Calculated properties

Calculations on the gold scandium oxide AuScO$_2$ [P4mm] with PBE+D3(BJ) yield a mass density of 8.304 g/cm³, a ⟨d$_{NN}$⟩ of 2.146 angstrom, a length of lattice vector a of 3.916 angstrom, a unit-cell parameter c of 3.572 angstrom and a mean distance d$_{avg}$ of the 4 nearest atoms from the Sc site of 2.037 angstrom. Calculations on the gallium aluminum nitride GaAl$_2$N$_3$ [P3m1] with DFT (PBEsol) yield a computed band gap of 2.79 eV. In the lab, GaAl2N3 (alloy, P63mc) shows a band gap of 4.87 eV (film, optical transmittance and reflectance). Calculations on Cd2Co3O5 [I-4m2] with DFT (PBEsol) yield a volume of 12.8 Å³/atom. With DFT (r2SCAN), we obtain for the lanthanum iron silicide LaFeSi [P4/nmm] a volume of 20.1 Å³/atom. With rev-vdW-DF2, we obtain for GeO$_2$Zn [P4mm] an electron band mass of 0.73 m_e. With DFT (PBE), we obtain for BaCaNb2O6 [P4/mmm] a heat of formation of -2.78 eV/atom. With DFT-LDA, we obtain for CHf$_2$N$_3$Nb$_2$ [I4/mmm] (10 GPa) a DOS within ~0.2 eV of E$_F$ of 0.353 states/eV per atom. Calculations on wurtzite aluminium antimonide with PBE+D3(BJ) yield a volume of 29.2 Å³/atom. In experiments on AlSb (F-43m), the volume is 28.86 Å³/atom (diffraction). With DFT (PBE), we obtain for the gallium aluminum oxide GaAl$_3$O$_6$ [Cm] a heat of formation of -2.68 eV/atom. With DFT (PBEsol), we obtain for CSi2 [P-3m1] a volume of 12.8 Å³/atom. With DFT (PBE), we obtain for CoNiCu2 [P3m1] (-3% biaxial strain in the (0001) plane, other dimensions held) a DOS within ~0.2 eV of E$_F$ of 0.885 states/eV per atom, an average Fermi velocity of 3.251 10⁵ m/s, a spin polarization around the Fermi energy of -62.77 %, a maximum local spin moment of 1.596 μB, an E(ε) − E(0) of 29.81 meV per atom and a half-trace of the in-plane stress tensor (compression negative) of -15.07 GPa. With PBE0, we obtain for Mn2SeSO8 [Amm2] (spins ferromagnetic) a computed band gap of 4.28 eV.